Simulation summary

formula  space group  case  experiment  theory  remark  result
3R-GaSe  -  uniaxially strained by +0.5% along [11$\bar{2}$0]  unstrained GaSe (R3m): band gap = 2.1 eV (Photoluminescence)  r²SCANh  -  theoretical band gap 1.93 eV
InGaSSe  R3m  +1.6% biaxial strain in the (0001) plane  -  GW (G0W0 from r²SCAN)  -  theoretical smallest direct gap 1.424 eV
Ga$_4$Al$_4$P$_5$As$_3$  Pmm2  -  -  HSE06  -  theoretical smallest direct gap 2.213 eV; median energy of the optical transitions 5.309 eV
Cu2AlBS4  Fmm2  -  -  PBEsol  -  volume 15.9 Å³/atom
Ti$_2$BiAs  R$\bar{3}$m  -  -  r²SCAN+rVV10  -  formation energy -0.59 eV/atom
NaMnO$_2$  P2/c  -  -  HSE06  -  theoretical band gap 3.45 eV
NaLiZnO$_2$  P3m1  uniaxial [0001] strain of -3.6%, laterally clamped  -  r2SCAN  -  theoretical band gap 2.45 eV
Al$_3$In$_3$P$_2$N$_3$Sb  Pmm2  -  -  PET-OMAD-S (machine-learned potential)  -  shear modulus (Hill average) 34.21 GPa; Young's modulus (Hill average) 91.77 GPa; Poisson's ratio (Hill average) 0.341; longitudinal speed of sound in a polycrystal 5.357 km/s; transverse speed of sound in a polycrystal 2.630 km/s; elastic Debye temperature 334.2 K
ErIrSi$_3$  I4mm  -  -  PBEsol  -  volume 16.7 Å³/atom
ZrIrSi  Pnma  same cell size and shape as NbIrSi  -  r2SCAN  -  density of states within about 0.4 eV of the Fermi level 0.483 states/eV per atom; shear modulus (Hill average) 148.5 GPa; Young's modulus (Hill average) 382.4 GPa; Poisson's ratio (Hill average) 0.288; longitudinal speed of sound in a polycrystal 6.540 km/s; transverse speed of sound in a polycrystal 3.570 km/s
Cr3Si-type Mo$_3$Sn  -  -  -  LDA  -  density of states within about 0.2 eV of the Fermi level 0.530 states/eV per atom
CrPt4NiP  P4/mmm  -  -  PET-OMat-S (machine-learned potential)  -  elastic constant C44 57.04 GPa; Poisson's ratio (Hill average) 0.337; longitudinal speed of sound in a polycrystal 4.322 km/s; transverse speed of sound in a polycrystal 2.143 km/s; elastic Debye temperature 293.1 K
Sc$_3$ZnN  Cmcm  -  -  MACE-MPA-0 (machine-learned potential)  -  bulk modulus 85 GPa
W$_2$Pt$_2$AlCu  P2$_1$/m  -  -  SCAN  -  density of states within about 0.4 eV of the Fermi level 0.494 states/eV per atom
NbMoCo$_8$Al$_2$  P3m1  -  -  SevenNet-l3i5 (machine-learned potential)  -  elastic constant C44 31.36 GPa; Poisson's ratio (Hill average) 0.367; longitudinal speed of sound in a polycrystal 5.578 km/s; transverse speed of sound in a polycrystal 2.554 km/s; elastic Debye temperature 371.9 K
chalcopyrite CdSnAs$_2$  -  biaxial ε$_∥$ = -1.5%, (001) plane  -  PET-OMat-S (machine-learned potential)  -  energy relative to the unstrained cell 2.043 meV/atom; mean in-plane stress, positive in tension -0.774 GPa
CI$_3$F  Pnma  pressure: 1.5 GPa  -  MACE-MPA-0+D3(BJ) (machine-learned potential)  -  volume 29.8 Å³/atom
Co$_2$NiPd  P2$_1$/m  -  -  optB88-vdW  -  density of states within about 0.2 eV of the Fermi level 1.139 states/eV per atom; spin polarisation near the Fermi level -74.09 %; largest spin moment on one atom 1.720 μB
Au2CdGeSe3Te  Cm  -  -  r2SCAN  -  formation energy -0.21 eV/atom
CeCoNiAs$_2$  P4/nmm  uniaxially strained by -2.4% along [110]  -  r2SCAN  -  density of states within about 0.2 eV of the Fermi level 0.656 states/eV per atom; energy relative to the unstrained cell 4.217 meV/atom; uniaxial stress, positive in tension -3.450 GPa
Na4AuH3  Fmmm  -  -  LDA  doubtful: it includes the strain energy of another functional's geometry  formation energy -0.16 eV/atom
Na$_2$IrF$_6$  P$\bar{3}$1m  pressure: 5 GPa  -  rev-vdW-DF2  -  volume 12.3 Å³/atom
KMnSb  P4/nmm  -  ordered moment = 4.1 μB (powder, for Mn, 11 K, neutron diffraction)  PBEsol  -  hole mass (harmonic mean over directions) 0.662 m_e; largest spin moment on one atom 3.729 μB; magnetocrystalline anisotropy (positive for an easy axis) 0.152 meV/atom; magnetocrystalline anisotropy per volume (positive for an easy axis) 0.881 MJ/m³; orbital moment of the most magnetic element 0.046 μB
Cd$_4$HgSe$_5$  I$\bar{4}$  -  -  MACE-MPA-0 (machine-learned potential)  -  bulk modulus 39 GPa